Simulation summary

RbAuSeS2 in C2/c by PET-MAD-S 1.6+D3(BJ) (machine-learned potential) => energy of formation -0.58 eV/atom
Al5Co2 in P6_3/mmc, no. 194 by DFT (LDA) (remark: doubtful: it includes the strain energy of another functional's geometry) => energy of formation -0.51 eV/atom; vs measured: formation enthalpy -290 kJ/mol (experimental value quoted from de Boer et al.)
LiSr4TaNb2O12 in I4/mmm by MACE-MPA-0 (machine-learned potential) => energy of formation -2.96 eV/atom
Al2CuPtTi2 in P-6m2, no. 187 by PET-OMAD-S (machine-learned potential) => energy of formation -0.61 eV/atom